First-principles data

We ran PBEsol on Mg3RhGa2 in #71 and found that its mean atomic volume is 17.7 Å³ per atom. When TiCoS2 in P-31m is calculated with r2SCAN, the calculated density is 4.680 g/cm^3, the mean nearest-neighbour distance is 2.469 Å, the a-axis lattice constant is 6.068 Å, the length of lattice vector c is 5.706 Å, the mean separation ⟨d⟩ between titanium and its 6 closest neighbors is 2.479 Å and the mean separation ⟨d⟩ between cobalt and its 6 closest neighbors is 2.471 Å. When AlTaO4 in #216 is calculated with PBEsol, the mean atomic volume is 23.7 Å³ per atom. When AlTaO4 (C2/m) is measured, the volume is 11.73 Å³/atom (diffraction). When LuSi in #63 (on the lattice of ScSi) is calculated with r2SCAN, the N(E) within ~0.2 eV of E_F is 0.404 states/eV per atom, the ⟨v_F⟩ is 5.472 10⁵ m/s, the direction-averaged Drude plasma frequency is 4.432 eV and the bulk resistivity × MFP, directional mean is 15.03 10⁻¹⁶ Ω m². When TiNi2P2 in #164 is calculated with PBEsol, the Voigt–Reuss–Hill shear modulus is 71.42 GPa, the aggregate Young's modulus Y (VRH) is 188.7 GPa, the c11 is 272.1 GPa, the c12 is 121.2 GPa, the c13 is 134.4 GPa and the c33 is 254.5 GPa. We ran PBEsol on B5N3As2 in #44 and found that its Debye characteristic temperature from elastic data is 988.0 K. We ran PBEsol on HfNbC in #31 and found that its mean atomic volume is 14.9 Å³ per atom. When Cu6Zn2N in #123 is calculated with r2SCAN, the mean atomic volume is 11.9 Å³ per atom. When Cs2SiAs2 in Ibam is calculated with r2SCAN, the formation energy from the elements is -0.62 eV per atom. We ran r2SCAN on TaZn in #123 and found that its ρ_0λ along c is 23.46 10⁻¹⁶ Ω m². When V3WSi2 in #42 is calculated with r2SCAN+SOC, the N(E) within ~0.2 eV of E_F is 0.930 states/eV per atom. We ran HSE06 on YNiAs in #194 and found that its mean atomic volume is 17.9 Å³ per atom. We ran r2SCAN on InGa2P2Sb in #8 and found that its formation energy from the elements is -0.27 eV per atom. When Zr4Cr in R-3m is calculated with LDA, the N(E) within ~0.2 eV of E_F is 1.073 states/eV per atom. We ran HSE06 on Ta2MoSi6 in #21 and found that its N(E) within ~0.2 eV of E_F is 0.200 states/eV per atom. When TiHfS2Se2 in #164 (at 6 GPa) is calculated with LDA+SOC, the N(E) within ~0.2 eV of E_F is 0.224 states/eV per atom. When BaVNiP2 in I-4m2 (+1.6% biaxial strain in the (110) plane) is calculated with PBEsol, the lowest zone-center optical phonon frequency (negative if imaginary) is 78.23 cm^-1. We ran PBEsol on VNb2C2 in #71 and found that its compression modulus is 240 GPa. When Ti2IrAl3 in R-3m is calculated with PBEsol+DMFT, the maximum long-time d-shell magnetic moment in the paramagnetic phase is 0.248 Bohr magnetons, the largest instantaneous d-electron local moment is 1.639 Bohr magnetons and the quasiparticle mass enhancement 1/Z is 1.200. When ZnIn3AsS4 in #1 is calculated with PET-OMAD-S (machine-learned potential), the lowest zone-center optical phonon frequency (negative if imaginary) is 65.61 cm^-1. We ran PBEsol on PdPtH6 in #148 (-0.8% biaxial strain in the (10-10) plane) and found that its N(E) within ~0.2 eV of E_F is 0.135 states/eV per atom, its strain-induced change in total energy is 0.049 meV atom⁻¹ and its direction-averaged in-plane stress σ_ip (positive for tension) is -0.393 GPa. When SnGeSi4 in #119 (+1.2% shear strain between [110] and [001]) is calculated with GAM, the strain-induced change in total energy is 0.686 meV atom⁻¹ and the shear stress is 0.796 GPa. We ran PBEsol on SrPtGe3 in #107 (on the lattice of SrNiGe3) (remark: without LO-TO splitting) and found that its highest Γ-point phonon frequency is 267 cm^-1. We ran r2SCAN on Ti2Ta2N3 in #139 and found that its formation energy from the elements is -1.46 eV per atom.